{"compound": "KCoO2", "space_group": "I-42d", "method": "HSE", "computed direct band gap [eV]": 2.81, "density ρ [g/cc]": 3.59, "signed distance to the hull of all other phases (positive above) [meV atom⁻¹]": 16, "observed": "KCoO2 (tetragonal, P4/nmm): density = 3.65 g/cm³ (powder, directly measured, not X-ray density)"}
{"compound": "Au3AsI", "space_group": "R-3m", "method": "r²SCAN+D4", "computed direct band gap [eV]": 1.46}
{"compound": "Na2CuAuBr6", "space_group": "P1", "method": "r²SCAN", "computed direct band gap [eV]": 0.37}
{"compound": "monoclinic Mg2BeN2", "space_group": "P2_1/c, no. 14", "method": "r²SCAN", "computed direct band gap [eV]": 2.22}
{"compound": "monoclinic CsNa2FeAs2", "space_group": "C2/m, no. 12", "method": "r²SCAN", "computed direct band gap [eV]": 0.85}
{"compound": "rhombohedral GaF3", "space_group": "R-3, no. 148", "method": "r²SCAN+D4", "computed direct band gap [eV]": 6.84, "observed": "GaF3 (rhombohedral, R-3c): band gap = 9.6 eV"}
{"compound": "hexagonal TaZnCN", "space_group": "P6_3mc, no. 186", "method": "HSE", "computed direct band gap [eV]": 1.42}
{"compound": "TlFeF4", "space_group": "Ama2", "method": "GGA-PBE", "computed direct band gap [eV]": 1.85}
{"compound": "cubic Tl2PdF6", "space_group": "Fm-3m, no. 225", "method": "HSE", "computed direct band gap [eV]": 3.07}
{"compound": "triclinic MgAl2H8", "space_group": "P1, no. 1", "method": "HSE", "computed direct band gap [eV]": 4.21}
{"compound": "monoclinic YAgSn2Se4", "space_group": "C2/m, no. 12", "method": "HSEsol", "computed direct band gap [eV]": 1.27, "density ρ [g/cc]": 6.08, "signed distance to the hull of all other phases (positive above) [meV atom⁻¹]": 63}
{"compound": "tetragonal Ba2HgWO6", "space_group": "I4/m, no. 87", "method": "HSEsol", "computed direct band gap [eV]": 3.88, "density ρ [g/cc]": 8.62, "signed distance to the hull of all other phases (positive above) [meV atom⁻¹]": 34}
{"compound": "triclinic C4S4F6", "space_group": "P-1, no. 2", "method": "r²SCAN+D4", "computed direct band gap [eV]": 1.04}
{"compound": "rhombohedral LiUSbO6", "space_group": "R3, no. 146", "method": "r²SCAN", "computed direct band gap [eV]": 2.07}
{"compound": "K2PdSe2", "space_group": "Immm", "method": "HSE", "computed direct band gap [eV]": 2.36, "density ρ [g/cc]": 4.16, "signed distance to the hull of all other phases (positive above) [meV atom⁻¹]": -43}
{"compound": "tetragonal RbLi2AsS4", "space_group": "I-42m, no. 121", "method": "HSE", "computed direct band gap [eV]": 3.04}
{"compound": "wurtzite GaP", "space_group": "P6_3mc, no. 186", "method": "HSE", "computed direct band gap [eV]": 2.17, "observed": "GaP (P63mc): band gap = 2.19 eV (nanostructure, film, 10 K, photoluminescence excitation)"}
{"compound": "rhombohedral (SOF3)(BF4)", "space_group": "R3m, no. 160", "method": "r²SCAN+D4", "computed direct band gap [eV]": 5.59}
{"compound": "Cs2HgSe2", "space_group": "Pbam", "method": "HSE", "computed direct band gap [eV]": 2.88, "observed": "optical gap = 3.0 eV (at an unstated temperature, by diffuse reflectance, on a powder)"}
{"compound": "monoclinic Cs2NaAsO4", "space_group": "P2_1/m, no. 11", "method": "GGA-PBE", "computed direct band gap [eV]": 3.62}
{"compound": "LiH4BO4", "space_group": "C2", "method": "vdW-DF-cx", "computed direct band gap [eV]": 5.20}
{"compound": "hexagonal CsCdAs", "space_group": "P6_3/mmc, no. 194", "method": "HSE", "computed direct band gap [eV]": 0.47}
{"compound": "hexagonal Pb2CdF6", "space_group": "P-62m, no. 189", "method": "HSE", "computed direct band gap [eV]": 4.27, "density ρ [g/cc]": 8.28, "signed distance to the hull of all other phases (positive above) [meV atom⁻¹]": 57}
{"compound": "monoclinic BeB3O5F", "space_group": "Pc, no. 7", "method": "r²SCAN", "computed direct band gap [eV]": 7.38}